Within GFN1-xTB (tight binding), TaWMo$_2$S$_8$ (space group #25) is found to have a density of states within about 0.4 eV of the Fermi level of 0.306 states/eV per atom, a shear modulus (Hill average) of 28.71 GPa and a Young's modulus (Hill average) of 74.03 GPa.
Within optB88-vdW, MgPd (space group #221) (same cell size and shape as MgAg) is found to have a density of states within about 0.2 eV of the Fermi level of 0.408 states/eV per atom.
Within PET-OMat-S+D3(BJ) (machine-learned potential), ordered WS$_{1.5}$Te$_{0.5}$ (space group #44) is found to have a shear modulus (Hill average) of 35.14 GPa, a Young's modulus (Hill average) of 86.41 GPa and a Poisson's ratio (Hill average) of 0.229.
CsSb$_2$Se$_6$ (space group #227) (same cell size and shape as CsW$_2$Se$_6$) was studied in DFT-PBE, where its mean distance to the nearest neighbour equals 2.781 Å and its mean distance from the Sb site to its 6 nearest neighbours equals 2.663 Å.
Within r2SCAN+D3(BJ)-ATM, C (space group #227) (under biaxial strain of +1.5% in the (001) plane) is found to have a theoretical band gap of 3.83 eV. As measured, unstrained C (diamond, Fd-3m) has a band gap of 5.5 eV (300 K).
Within DFT (LDA), Cs2NaLaCl6 (space group P4/mmm) (at 8 GPa) is found to have a volume of 25.7 Å³ per atom.
Within PBE+D3, InAuO (space group #67) (remark: doubtful: it relaxed to a cell whose proportions differ from the given one's by over 8%) is found to have a volume of 21.4 Å³ per atom.
Within PBE+D3(BJ), MoW3S8 (space group Imm2) (+1.2% uniaxial strain along [001]) is found to have a theoretical band gap of 0.84 eV. As measured, Mo0.25W0.75S2 (alloy, P63/mmc) has an optical gap of 1.9 eV (1 layer, reflectance contrast at room temperature).
Within DFT-PBEsol, Cs$_3$BrI$_2$ (space group #12) (under biaxial strain of +1% in the (010) plane) is found to have a longest distance from Br to its first shell of neighbours of 3.877 Å and a strain normal to the (010) plane of -0.720 %.
zinc-blende GaSb (space group F-43m) was studied in DFT-PBEsol, where its volume equals 28.5 Å³ per atom.
CsAgO (space group #139) (initial structure: I-4m2) was studied in B3LYP, where its theoretical band gap equals 3.18 eV.
Within DFT-r2SCAN, Ge$_2$Sc$_2$Te$_5$ (space group #8) is found to have a hole mass (harmonic mean over directions) of 0.260 m_e.
2H-WSe2 (space group P63/mmc) was studied in PBE+D3(BJ), where its hole mass (harmonic mean over directions) equals 0.836 m_e. When WSe2 (2H (Bernal-stacked) bilayer, P63/mmc) is measured, the hole mass is 0.38 m_e (few layers, 2 layers, scanning SET compressibility).
LiLuMn$_3$O$_8$ (space group #156) was studied in PBE+U, where its lattice constant a equals 5.785 Å and its lattice constant c equals 4.846 Å.
Within PBE0@PBE, cassiterite (SnO$_2$) is found to have a theoretical band gap of 3.06 eV. Experimentally, it has a band gap of 3.6 eV (n-type).
Within PET-OMat-S (machine-learned potential), RuSi$_2$ (space group #225) (same cell size and shape as NiSi$_2$) is found to have a lowest optical phonon at the zone centre (negative if imaginary) of 355.4 cm⁻¹.